Calculated properties

According to DFT-PBEsol, As2 In7 N2 P3 (space group Cm, monoclinic) (-0.5% biaxial strain in the (010) plane) has a volume of 22.5 Å^3/atom.

According to PBE+U, C1 Eu1 Pt4 (space group Pnma, orthorhombic) has a calculated Eg sampled on the k-grid (possibly larger than the full-zone gap, set to 0 when less than 0.1 eV) of 0.00 eV.

According to DFT-PBE, VMn (space group Pm-3m) has a volume of 11.9 Å^3/atom. Experiment gives it a volume of 12.19 Å³/atom (diffraction).

At the SevenNet-l3i5 (machine-learned potential) level, α-germanium telluride (at 4.5 GPa) (remark: without LO-TO splitting) shows a maximum zone-center phonon frequency (no LO-TO splitting) of 47 cm-1. When GeTe (rhombohedral, R3m) at ambient pressure is measured, the highest zone-centre phonon is 140 cm⁻¹ (A1 mode, Raman).

At the DFT-r2SCAN level, H3 Li1 Nb1 O1 (space group P-1, triclinic) (remark: doubtful: it includes the strain energy of another functional's geometry) shows a ΔHf of -0.72 eV/atom.

According to DFT-r2SCAN, Al1 Cu1 (space group Pmmn, orthorhombic) (+3.6% biaxial strain in the (010) plane, other dimensions held) (remark: without LO-TO splitting) has a maximum zone-center phonon frequency (no LO-TO splitting) of 311 cm-1.

At the rSCAN level, ZrTiSi2 (space group Pm) (remark: doubtful: it includes the strain energy of another functional's geometry) shows a ΔHf of -0.87 eV/atom.

According to DFT-PBEsol, ordered Sn0.1Si0.4Ge0.5 (space group Cm, monoclinic) has a volume of 22.5 Å^3/atom.